DFT results

r²SCAN gives the potassium lithium telluride KLiTe (P4/nmm) a density of 3.20 g/cm³, an energy above competing phases of -57 meV/atom and a cohesive energy of 2.83 eV/atom.
r²SCAN+rVV10 gives Vac_Se× in rubidium mercury selenide Rb2Hg3Se4 (Ibam) (Se-rich) a formation energy of 1.30 eV.
G0W0 from r²SCAN, before the exciton predicts that CsZnScS3 (Cmcm) has a calculated band gap by G0W0, before the exciton of 3.91 eV.
r²SCAN gives the barium aluminum germanide Ba2AlGe2 (C2/m) a density of 4.37 g/cm³, an energy above competing phases of 248 meV/atom, a cohesive energy of 3.47 eV/atom and a states at Fermi level of 0.34 per eV per atom.
HSE06 gives MnGe2Se4 (Pnma) a calculated band gap of 1.47 eV.
r²SCAN+rVV10 gives the strontium scandium tin oxide Sr2Sc2Sn2O (I4/mmm) a bulk modulus of 58 GPa.
HSE06 predicts that tetrabasic lead sulfate (Pb5O8S) has a calculated band gap of 3.50 eV.
HSE06 gives Na3InS3 (C2/c) a calculated least direct gap of 3.36 eV and a calculated band gap with spin-orbit coupling of 3.35 eV.
r²SCAN gives the potassium nickel germanide KNi3Ge2 (P63/mmc) a shear modulus of 25 GPa and a Young's modulus of 67 GPa.
r²SCAN gives Vac_S× in calcium gallium sulfide CaGa2S4 (Cccm) a change of the net moment by a vacancy of 0.00 μB.
r²SCAN predicts that the (10-11) surface of Tb2Au2Zn15 (R-3m) has a surface energy of 1.26 J/m².
r²SCAN predicts that Th2FeB10 (Pbam) has a shear modulus of 173 GPa and a Young's modulus of 409 GPa.
r²SCAN predicts that the (310) surface plane of magnesium titanium oxide Mg3TiO4 (Pm-3m) has a surface energy of 1.15 J/m².
HSE06+D3 gives Vac_S× in Bi2Ge2S5 (P-3m1) a change of the net moment by a vacancy of 0.00 μB.
LDA predicts that the scandium gallium telluride Sc2GaTe (P63/mmc) has a net magnetic moment of 0.00 μB per atom.
HSE06 predicts that Ba2AsS3I (Pnma) has a calculated least direct gap of 3.50 eV and a calculated band gap with spin-orbit coupling of 3.38 eV.
r²SCAN gives the (213) surface plane of iron boride Fe5B3 (I4/mcm) an adsorption energy of O by r2SCAN of -1.31 eV, an adsorption energy of N by r2SCAN of -1.24 eV and an adsorption energy of N less that of O by r2SCAN of 0.072 eV.
r²SCAN+U predicts that YMoO3 (R-3) has a net magnetic moment of 0.00 μB per atom.
r²SCAN predicts that SnGe2O6 (P42/mnm) has a density of 6.51 g/cm³, an energy above competing phases of 36 meV/atom and a cohesive energy of 4.92 eV/atom.
HSE06 gives the hafnium silver nitride Hf2AgN (Cmcm) a density of 12.61 g/cm³ and an energy above competing phases of 30 meV/atom.
r²SCAN predicts that the zirconium indium carbide Zr5In2C3 (R-3m) has a formation energy of -0.88 eV per atom.
the study of a defect (r²SCAN+rVV10, against HSE06's band edges) gives Cu_Cd in magnesium cadmium sulfide MgCd3S4 (P-43m) a defect's formation energy in mid-gap, under the growth that favours it of 0.77 eV.
the study of a defect (r²SCAN, against HSE06's band edges) predicts that Li_i in strontium gallium oxide Sr3Ga2O6 (I4/mmm) has a defect's formation energy in mid-gap, under the growth that favours it of 0.25 eV and an interstitial's formation energy in mid-gap, from its element of -1.00 eV.
PBEsol predicts that B20 CrGe (P213) has a largest atomic moment of 0.70 μB, a magnetisation of 0.33 T, a size of the spin polarisation at Fermi level of 28 % and a lead of parallel spins over the best other order of 5 meV per magnetic atom.
the study of a defect in HSE06 (with r²SCAN's lattice and size correction) gives Bi_Ti in barium strontium titanium oxide BaSr3Ti4O12 (I4mm) a defect's donor level by HSE06, below the conduction-band bottom of 1.25 eV, a defect's acceptor level by HSE06, above the valence-band top of 2.21 eV and a defect's deepest level by HSE06, from the nearer band edge of 1.25 eV.
r²SCAN predicts that RbAg4Cd8 (I4/mmm) has a density of 8.21 g/cm³, an energy above competing phases of 40 meV/atom, a cohesive energy of 1.64 eV/atom and a states at Fermi level of 0.41 per eV per atom.
Measurements on Ta2MgO6 (P42/mnm) find a volume of 11.38 Å³/atom (diffraction). r²SCAN predicts that trirutile Ta2MgO6 has a volume of 11.4 Å³ per atom.
r²SCAN+U+V (U and V by linear response) predicts that MgMnO3 (R-3) (element: Mn) has a band gap by r2SCAN+U+V of 3.41 eV.
r²SCAN+rVV10 predicts that the lead zirconium titanium oxide Pb5Zr4TiO15 (Cm) has a formation energy of -2.72 eV per atom.
HSE06 predicts that the lithium tantalum oxide Li2Ta4O11 (R-3c) has a calculated least direct gap of 5.18 eV.
r²SCAN predicts that Pb8Ge7VF48 (P-1) has a formation energy of -2.71 eV per atom.
r²SCAN+rVV10 predicts that the neptunium telluride NpTe3 (Cmcm) has a volume of 30.9 Å³ per atom.